{"formula": "ordered Hf0.8Zr0.2Se2", "sg": "C2/m", "case": "2D slab, 1 layer", "xc": "rev-vdW-DF2", "formation energy [eV per atom]": -1.26}
{"formula": "Ba2 Bi1 O6 Ta1", "sg": "C2/m", "xc": "AM05", "remark": "doubtful: it includes the strain energy of another functional's geometry", "formation energy [eV per atom]": -2.64}
{"formula": "C3 Ta2 V1", "sg": "Immm", "case": "(001) slab, 18.3 Å film", "xc": "DFT-LDA", "mean nearest-neighbour distance [Å]": 2.120, "separation of the film's two opposite outermost atomic planes [Å]": 16.73, "smallest interatomic separation [Å]": 2.047}
{"formula": "S2 V1", "sg": "P-3m1", "case": "2D slab, 1 layer", "xc": "LDA (VWN)", "mean density of states in a window of roughly ±0.2 eV centred on E_F [states/eV per atom]": 0.783}
{"formula": "yuanjiangite (AuSn)", "case": "(10-10) slab, 3.8 Å film", "xc": "r2SCAN meta-GGA", "mean density of states in a window of roughly ±0.2 eV centred on E_F [states/eV per atom]": 0.630}
{"formula": "Bi3 Sb1 Se1 Te5", "sg": "P1", "case": "Sb-site Hg (HgSb), 1 in 4", "xc": "r2SCAN+rVV10", "cell length a [Å]": 4.320, "length of lattice vector b [Å]": 7.489, "cell length c [Å]": 10.63, "avg. dopant–NN distance (6 neighbors) [Å]": 3.328, "change in cell volume per atom [%]": -0.277}
{"formula": "SnSiO4", "sg": "C2", "xc": "revPBE", "formation energy [eV per atom]": -1.93}
{"formula": "ZrWCB", "sg": "R3m", "case": "neutral W-on-Zr antisite, 28-atom cell", "xc": "DFT (PBE)", "mean density of states in a window of roughly ±0.4 eV centred on E_F [states/eV per atom]": 0.352}
{"formula": "Ba1 S3 Zr1", "sg": "P3m1", "case": "(11-20) slab, 8.9 Å film", "experimental value": "bulk Ba1 S3 Zr1 (distorted perovskite, Pnma): band gap = 1.81 eV (ceramic, 300 K, photoluminescence)", "xc": "DFT (PBEsol)", "calculated band gap E_g [eV]": 1.62}
{"formula": "Ag6 Cu1 Li1 O4", "sg": "I222", "xc": "DFT (PBE)", "calculated density [g/cc]": 7.301, "mean nearest-neighbour distance [Å]": 2.101, "cell length a [Å]": 5.843, "length of lattice vector b [Å]": 6.234, "cell length c [Å]": 9.761, "mean nearest-neighbour (NN) distance of lithium for a coordination number of 4 [Å]": 2.029}
{"formula": "Ge1 O6 Pb1 Ti2", "sg": "I4mm", "xc": "PBEsol+U", "remark": "doubtful: it includes the strain energy of another functional's geometry", "energy relative to the composition-weighted average of PbTiO3 and GeTiO3 in their P4mm forms [meV per atom]": -16.58}
{"formula": "corundum-type Ti2O3", "sg": "R-3c", "xc": "DFT (PBEsol)", "remark": "doubtful", "mean density of states in a window of roughly ±0.2 eV centred on E_F [states/eV per atom]": 0.426}
{"formula": "C2 N1 Zr3", "sg": "P6_322", "xc": "PET-OMat-S (machine-learned potential)", "formation energy [eV per atom]": -1.08}
{"formula": "ordered GaTe0.5S0.5", "case": "2D slab", "xc": "r2SCAN meta-GGA", "ionization energy [eV]": 5.76}
{"formula": "InTe", "sg": "Fm-3m", "case": "Se substituting for Te, 1 in 16", "xc": "RPBE", "remark": "doubtful: it includes the strain energy of another functional's geometry", "energy of substitution [eV]": -0.17}
{"formula": "Au1 In4 Pt1", "sg": "R-3m", "case": "(11-20) slab, 7.0 Å film", "xc": "r2SCAN meta-GGA", "workfunction [eV]": 4.32}
{"formula": "Na3 S2 Sb1 Se2", "sg": "Fmm2", "xc": "r2SCAN meta-GGA", "calculated band gap E_g [eV]": 1.87}
{"formula": "anti-La2O3-type Mg3Sb2", "case": "neutral Mg monovacancy (VMg) (6-fold site), 30-atom cell", "xc": "B3LYP", "remark": "doubtful", "net spin magnetic moment per cell [μB]": 0.497, "maximum local spin moment [μB]": 0.033}
{"formula": "ordered Hf0.25Ti0.75O2", "sg": "I-42m", "xc": "PBE0", "remark": "doubtful: it includes the strain energy of another functional's geometry", "energy relative to the composition-weighted average of HfO2 and TiO2 in their P42/nmc forms [meV per atom]": -10.69}
{"formula": "SnO2", "sg": "P3221", "experimental value": "SnO2 (rutile, P42/mnm): band gap = 3.54 eV (298 K, direct)", "xc": "DFT (PBEsol)", "calculated minimum direct band gap [eV]": 1.822}
{"formula": "Ag1 Cl6 Cs1 Rb1 Sb1", "sg": "F-43m", "xc": "PET-OMAD-S+D3(BJ) (machine-learned potential)", "Θ_D (elastic) [K]": 188.8}
{"formula": "In1 N3 Sc1 Y1", "sg": "P3m1", "xc": "DFT (PBEsol)", "cell length a [Å]": 3.322, "cell length c [Å]": 7.950}
{"formula": "ordered Hf0.25Ti0.75Si", "sg": "Pm", "case": "Si-site Ge (GeSi) (site 4 of 4), 6.25% Ge", "xc": "DFT (PBE)", "cell length a [Å]": 5.093, "length of lattice vector b [Å]": 3.689, "cell length c [Å]": 6.664, "avg. dopant–NN distance (9 neighbors) [Å]": 2.651, "change in cell volume per atom [%]": 0.503}
{"formula": "Ni3 Sn1", "sg": "P6_3/mmc", "case": "(10-10) slab, 9.1 Å film", "xc": "DFT (PBEsol)", "mean nearest-neighbour distance [Å]": 2.477, "separation of the film's two opposite outermost atomic planes [Å]": 7.620, "smallest interatomic separation [Å]": 2.382}
{"formula": "YBi2SbS6", "sg": "Cm", "case": "sheet, 1 layer", "xc": "PBE+rVV10L", "remark": "doubtful", "ionization energy [eV]": 5.94}
{"formula": "wurtzite-derived ZnSiN2", "xc": "HSE06@PBE", "calculated minimum direct band gap [eV]": 4.943}
{"formula": "Ag2 Na2 O1 Te1", "sg": "Cmm2", "case": "(100) slab, 16.3 Å film", "xc": "DFT (PBE)", "electron affinity [eV]": 2.65}
{"formula": "La1 Li1 Sb2", "sg": "P4/nmm", "case": "La-site Y (YLa), 1 in 8", "xc": "RPBE", "remark": "doubtful: it includes the strain energy of another functional's geometry", "energy of substitution [eV]": 0.44}
{"formula": "Co1 Ni2 Si6", "sg": "Immm", "case": "Si-site Zn (ZnSi) (next to 2 Co and 2 Ni), 1 in 24", "xc": "r2SCAN+SOC", "remark": "doubtful: it includes the strain energy of another functional's geometry", "energy of substitution [eV]": 0.48}
{"formula": "zinc-blende GaP", "sg": "F-43m", "experimental value": "volume = 20.24 Å³/atom (diffraction)", "xc": "DFT (PBEsol)", "V/N [Å³/atom]": 20.1}
{"formula": "C3 Si5", "sg": "R3m", "case": "(11-20) slab, 7.9 Å film", "xc": "non-SCC DFTB (tight binding)", "surface energy [J m-2]": 1.35}
{"formula": "marcasite-type RuSb2", "case": "neutral Ru monovacancy (VRu), 24-atom cell", "xc": "r2SCAN meta-GGA", "mean radial displacement of the defect's first coordination shell (positive outward) [Å]": -0.047, "maximum host-atom displacement [Å]": 0.118}